Cs4SnTe2S2 in Cmm2 | PBE | theoretical energy band gap 1.6 eV
wurtzite ZnTe in P63mc, (10-10) surface, 15.1 Å film | HSE06@PBE | theoretical energy band gap 2.3 eV; vs measured: ZnTe (P63mc): band gap 2.3 eV (nanostructure, micro-photoluminescence of single nanowires at room temperature)
WMoS2Se2 in Cm | HSE06@PBE | theoretical energy band gap 1.3 eV; vs measured: WMoS2Se2 (alloy, P63/mmc): optical gap 1.74 eV (nanostructure, UV-Vis absorbance)
(100)-oriented HfTiO4 surface in Pmn21, 5.9 Å thick film | HSEsol | theoretical energy band gap 5.7 eV; vs measured: HfTiO4 (orthorhombic, Pbcn): optical gap 3.42 eV (film, as deposited, indirect allowed transition, XPS Hf:Ti 0.48:0.52, optical absorption)